Simulation summary

In experiments on ZnAg (phase not stated), the band gap is 0 eV (metallic, no gap). According to PBE, beta′-ZnAg (Pm-3m) has a computed energy gap of 0.0 eV.
According to LDA, MnPtNi6 (P4/mmm) has a computed energy gap of 0.0 eV.
At the r²SCAN level, Al7Cu (C2/m) shows a computed energy gap of 0.0 eV.
According to vdW-DF-C09, Zr5C2N3 (R-3m) has a computed energy gap of 0.0 eV.
At the HSE06@PBE level, Zr2PbSnO6 (Pmm2) shows a computed energy gap of 2.4 eV.
At the PBE level, Al2CoNi (R3m) shows a computed energy gap of 0.0 eV.
According to revPBE+D3(BJ), ordered Ge0.5Si0.5O2 (P63mc) (under 20 GPa pressure) has a computed energy gap of 5.5 eV.
According to PBEsol, MoZr3N4 (Cmmm) (+0.75% axial strain in the [010] direction) has a computed energy gap of 0.0 eV.
Experiment gives unstrained Pb2Ag5O6 (P-31m) a band gap of 0 eV (a metal, no gap). At the PBE level, Pb2Ag5O6 (P-31m) (-0.5% equibiaxial strain in (11-20)) shows a computed energy gap of 0.0 eV.
According to HSE06, LuYSi2O7 (C2/c) has a computed energy gap of 6.6 eV.
At the r2SCAN+D3(BJ) level, BiSbSeTe2 (C2/m) shows a computed energy gap of 0.3 eV.
At the PBE level, Ti2Ta4C3N3 (P-62m) shows a computed energy gap of 0.0 eV.
At the r²SCAN level, AlYO3 (R32) shows a computed energy gap of 4.8 eV.
At the LDA level, In3GaS6 (R3) shows a computed energy gap of 0.0 eV.
According to rSCAN, Pd2Pt3Co5 (P2/m) (FM state) has a computed energy gap of 0.0 eV.
At the PBE level, CsNb2N6 (Fd-3m) (at 7.5 GPa) shows a computed energy gap of 0.0 eV.
According to GW (G₀W₀@PBE), ordered Mg0.25Cd0.25Zn0.5O (P3m1) has a computed energy gap of 1.5 eV.
According to PBEsol, B12PbSi (P4/mmm) has a computed energy gap of 0.4 eV.
According to LDA, ScBN2 (Pmm2) has a computed energy gap of 0.3 eV.
According to vdW-DF2, Ag2NiGeO4 (Pmm2) (-1% biaxial strain in the (001) plane) has a computed energy gap of 0.0 eV.
At the rev-vdW-DF2 level, SnWS2Te2 (Cm) shows a computed energy gap of 0.0 eV.
At the HSE06 level, RbCuPb2Cl6 (P4/mmm) shows a computed energy gap of 2.7 eV.
According to PBEsol+D3(BJ), In3Ag5O4 (P2) has a computed energy gap of 0.0 eV.
Experimentally, unstrained GaInO3 (β-Ga2O3 type, C2/m) has a band gap of 3.3 eV (approximate). According to LDA, hexagonal GaInO3 (+3% axial strain in the [0001] direction) has a computed energy gap of 1.4 eV.